Calculated properties

GGA-PBE predicts that TiLuO<sub>3</sub> (P3m1, #156) (at 5 GPa) has a V/N of 11.2 Å^3/atom.
SevenNet-0+D3(BJ) (machine-learned potential) predicts that MgNb2O6 (Pbcn) has a V/N of 11.6 Å^3/atom. When it is measured, the volume is 11.31 Å³/atom (diffraction).
GFN1-xTB (tight binding) gives silicon carbide (SiC) (R-3m, #166) (-0.8% strain applied along the [11-20] axis) a V/N of 11.6 Å^3/atom. In experiments on unstrained SiC (R3m), the volume is 10.36 Å³/atom (diffraction).
PET-OMAD-S (machine-learned potential) predicts that SiGe (Pmma, #51) has a V/N of 21.2 Å^3/atom.
GGA-PBEsol predicts that InGaPSb (P3m1, #156) has a V/N of 27.0 Å^3/atom.
GGA-PBE predicts that TaNbN<sub>2</sub> (Pmma, #51) (-1% strain applied along the [010] axis) has a V/N of 10.7 Å^3/atom.
SevenNet-0 (machine-learned potential) gives spinel manganese chromite a V/N of 11.3 Å^3/atom. When it is measured, the volume is 10.72 Å³/atom (diffraction).
GGA-PBE gives GdAuIn (P-62m) a V/N of 23.8 Å^3/atom. As measured, it has a volume of 22.68 Å³/atom (diffraction).
PBE+D3(BJ) gives bismuth oxyselenide (Bi<sub>2</sub>O<sub>2</sub>Se) (I4/mmm, #139) (-1.6% strain applied along the [001] axis) a V/N of 18.2 Å^3/atom. As measured, unstrained Bi2O2Se (I4/mmm) has a volume of 18.49 Å³/atom (diffraction).
r²SCAN gives L12 PtAu<sub>3</sub> (+0.5% strain applied along the [111] axis) a V/N of 17.0 Å^3/atom.
GGA-PBEsol predicts that antimony (Sb) (Pm-3m, #221) (at 6 GPa) has a V/N of 26.5 Å^3/atom. Measurements on Sb (Pm-3m) at ambient pressure find a volume of 31.55 Å³/atom (diffraction).
GGA-PBEsol predicts that Ni<sub>2</sub>CoPtAl<sub>4</sub> (P4/mmm, #123) has a V/N of 12.3 Å^3/atom.
rev-vdW-DF2 predicts that MgPbF4 (Pmn21) has a V/N of 13.1 Å^3/atom.
GGA-PBE gives HfWO<sub>5</sub> (I4mm, #107) (at 3 GPa) a V/N of 19.2 Å^3/atom.
PET-OMAD-S (machine-learned potential) gives Mo<sub>4</sub>AlC<sub>3</sub> (P6<sub>3</sub>/mmc, #194) (-3% strain applied along the [11-20] axis) a V/N of 11.6 Å^3/atom.
PET-MAD-S 1.6 (machine-learned potential) gives Ba<sub>2</sub>CaMoO<sub>6</sub> (I4/m, #87) a V/N of 14.7 Å^3/atom. In the lab, Ba2CaMoO6 (Fm-3m) shows a volume of 14.71 Å³/atom (diffraction).
MACE-MPA-0+D3(BJ) (machine-learned potential) predicts that 1T-hafnium disulfide (P-3m1, #164) ((0001)-plane biaxial strain: -0.5%) has a V/N of 21.4 Å^3/atom.
GGA-PBEsol predicts that ZrTaSiGe (Pmm2, #25) has a V/N of 16.9 Å^3/atom.
PET-OMat-S (machine-learned potential) gives Ni<sub>6</sub>MnO<sub>8</sub> (R-3m, #166) ((0001)-plane biaxial strain: +0.5%) a V/N of 10.0 Å^3/atom. As measured, unstrained Ni6MnO8 (Fm-3m) has a volume of 9.60 Å³/atom (diffraction).
GGA-PBEsol predicts that SrFe<sub>2</sub>P<sub>4</sub>O<sub>14</sub> (P-1, #2) (ferromagnetic (001) planes stacked antiferromagnetically) has a V/N of 12.3 Å^3/atom. Experiment gives SrFe2P4O14 (P-1) a volume of 12.15 Å³/atom (298 K, diffraction).
LDA predicts that PdFe (R-3m, #166) has a V/N of 12.8 Å^3/atom.
LDA gives potassium iron(II) fluoride (KFeF<sub>3</sub>) (Pm-3m, #221) a V/N of 12.9 Å^3/atom. Experiment gives it a volume of 13.98 Å³/atom (diffraction).
r²SCAN gives SnSi<sub>3</sub>C<sub>2</sub>Ge<sub>2</sub> (Pm, #6) ((010)-plane biaxial strain: +1.6%) a V/N of 17.0 Å^3/atom.
r²SCAN+rVV10 predicts that CdHgI<sub>4</sub> (P-4m2, #115) has a V/N of 40.8 Å^3/atom.
r²SCAN predicts that HfZr<sub>3</sub>O<sub>8</sub> (C2/m, #12) has a V/N of 10.9 Å^3/atom.
PBE+U gives Mn<sub>4</sub>Sb<sub>2</sub>Sn<sub>2</sub>O<sub>13</sub> (P1, #1) a V/N of 13.6 Å^3/atom.
GGA-PBE predicts that SrSnNbTiO6 (F-43m) (-0.75% biaxial strain in the (001) plane) has a V/N of 12.7 Å^3/atom.
LDA gives SnMoS<sub>2</sub>Se<sub>2</sub> (P-6m2, #187) ((0001)-plane biaxial strain: +3%) a V/N of 20.9 Å^3/atom.
GGA-PBE gives Sn<sub>2</sub>CSi (R3m, #160) a V/N of 22.5 Å^3/atom.
GFN1-xTB (tight binding) gives HfTi<sub>3</sub>O<sub>8</sub> (Cmmm, #65) (+2% strain applied along the [100] axis) a V/N of 9.8 Å^3/atom.
GGA-PBEsol predicts that ZnTe (P6422) (+0.75% biaxial strain in the (0001) plane) has a V/N of 25.4 Å^3/atom. Experimentally, unstrained ZnTe (F-43m) has a volume of 28.22 Å³/atom (diffraction).
GGA-PBE gives Zr<sub>3</sub>Mn<sub>8</sub>Zn (Cm, #8) a V/N of 13.9 Å^3/atom.